Hf2Ge2TiO10 (R3m) by r²SCAN → formation energy per atom -2.57 eV per atom
AlB2-type plutonium diboride (P6/mmm) by PBEsol+SOC (remark: not the ground state) → calculated E_gap 0.00 eV
Hg₂Zn₃MgTe₆ (C2), +1.6% equibiaxial strain in (001) by r²SCAN → harmonic average of the effective mass of holes over crystal directions 0.196 m_e, energy relative to the unstrained structure 2.502 meV per atom, average in-plane stress (tensile positive) 0.789 GPa
Co₂Fe₃Mn₂ (Cm) by r²SCAN (remark: doubtful) → formation energy per atom -0.01 eV per atom
CsHAs₂MoO₉ (P2₁/c) by PET-OMat-S (machine-learned potential) → G_Hill 12.48 GPa, Young's modulus (Voigt–Reuss–Hill average) 30.65 GPa, Poisson's ratio from the Hill-averaged bulk and shear moduli 0.228, polycrystalline P-wave velocity 3.192 km/s, aggregate shear-wave velocity VS 1.895 km/s, Debye temperature from elastic constants 239.0 K
Zr₅Ge (P-62m) by MACE-MPA-0 (machine-learned potential) (remark: without LO-TO splitting) → highest-frequency Γ mode without LO–TO splitting 188 1/cm
TiPd₃TeSe₇ (Cm) by HSE06+D3(BJ) (remark: doubtful: it includes the strain energy of another functional's geometry) → formation energy per atom -0.50 eV per atom
FeRh2Zn (P4/mmm) by RPA@PBEsol (remark: doubtful: it includes the strain energy of another functional's geometry) → formation energy per atom -0.34 eV per atom
Pt₂Nb₃W₃ (Pmm2) by HSE → calculated E_gap 0.00 eV
Zr3Pt2NiGe3 (P3m1), +1% biaxial strain in the (11-20) plane, other dimensions held by HSE (remark: doubtful) → electron effective mass 0.90 m_e
Na₂Cs₄SbP (P-6m2) by PBEsol+D3(BJ) → formation energy per atom -0.39 eV per atom
Cd₂CuV (P4/mmm), constrained to the VCuGa₂ lattice by LDA (VWN) → D(E) averaged from about 0.2 eV below to about 0.2 eV above EF 0.995 states/eV per atom, average vF 2.281 10⁵ m/s, max. atomic spin moment ms 0.000 Bohr magnetons
hexagonal yttrium disilicide, ε_[0001] = +1%, uniaxial by DFT-LDA → D(E) averaged from about 0.2 eV below to about 0.2 eV above EF 0.575 states/eV per atom, average vF 7.079 10⁵ m/s
IrRe₃ (Pm-3m), +2% equibiaxial strain in (001) by r²SCAN (remark: doubtful) → energy relative to the unstrained structure 18.76 meV per atom
YCaNa₃Te₄ (P-43m) by r²SCAN (remark: doubtful: it includes the strain energy of another functional's geometry) → formation energy per atom -1.21 eV per atom
Zr₆GeSi (P-6m2) by GGA-PBEsol → formation energy per atom -0.43 eV per atom
FeLa₂LiO₆ (R-3), +1.5% [0001] uniaxial strain, lateral dimensions fixed by HISS (remark: not the ground state) → calculated E_gap 3.02 eV
BiInRb₂I₆ (Fm-3m) by evGW0@r2SCAN → calculated E_gap 1.14 eV
Hg₂Au₂Ca₃Sb₄ (P-3m1) by SG4 → formation energy per atom -0.57 eV per atom
InPd₄Ni (Cmmm), at a pressure of 1.5 GPa by CHGNet 0.3.0 (machine-learned potential) → atomic volume 15.4 Å³/atom
monoclinic gadolinium oxide by HSE → calculated E_gap 5.13 eV; vs measured: optical gap = 5.1 eV (roughly, at an unstated temperature, by electron energy-loss spectroscopy, on a thinned polycrystal)
La₄PSe₃ (I4/mmm) by r2SCAN+D3(BJ)-ATM (remark: doubtful: it includes the strain energy of another functional's geometry) → formation energy per atom -2.21 eV per atom
HgLi₂GeS₂Se₂ (Fmm2), +1% equibiaxial strain in (001) by r²SCAN → energy relative to the unstrained structure 0.815 meV per atom, average in-plane stress (tensile positive) 0.563 GPa
cadmium polonide (CdPo) (F-43m) by r²SCAN → atomic volume 38.5 Å³/atom; vs measured: volume = 37.01 Å³/atom (diffraction)